Calculated properties

## (0001)-oriented LiFe6Ge4 surface in R-3m, film thickness 12.8 Å
DFT (PBEsol) results
remark: doubtful
net spin moment: 0.95 Bohr magnetons per atom

## LiVF3 in R3c
r2SCAN meta-GGA results
net spin moment: 0.60 Bohr magnetons per atom

## (110)-oriented B2 NiMn surface, film thickness 8.1 Å
DFT (PBE) results
net spin moment: 2.15 Bohr magnetons per atom

## (100)-oriented Co2Pt3Ni surface in C2/m, film thickness 6.5 Å
DFT (PBEsol) results
net spin moment: 0.97 Bohr magnetons per atom

## FeGeSi in Ima2, (010) surface, 11.4 Å film
DFT (PBEsol) results
net spin moment: 0.30 Bohr magnetons per atom

## (110)-oriented Ta2MoCo surface in Fm-3m, film thickness 6.6 Å
DFT (PBEsol) results
net spin moment: 0.06 Bohr magnetons per atom

## MgO, (110) film, about 10 Å thick, with Ni for the outermost Mg
DFT (PBEsol) results
net spin moment: 0.29 Bohr magnetons per atom

## Co4Pd3, film with its surfaces parallel to the (100) planes, ~10 Å slab cut parallel to {211} of the cubic parent structure, with Pt occupying the outermost Pd sites
r²SCAN+rVV10 results
net spin moment: 1.27 Bohr magnetons per atom

## (11-20)-oriented TiIn surface in P-6m2, film thickness 7.7 Å
DFT (PBEsol) results
net spin moment: 0.21 Bohr magnetons per atom

## FePb2TaO6 in Fm-3m
DFT (PBE) results
net spin moment: 0.50 Bohr magnetons per atom

## Fe3Sn in Fm-3m
rev-vdW-DF2 results
net spin moment: 1.49 Bohr magnetons per atom
measured: Fe3Sn (P63/mmc): net moment = 1.7 μB/atom (at 2 K, by SQUID magnetometry, on a single crystal)

## protactinium tetrabromide (PaBr4) in I4_1/amd, (101)-oriented surface, film thickness 5.9 Å
r2SCAN meta-GGA results
net spin moment: 0.20 Bohr magnetons per atom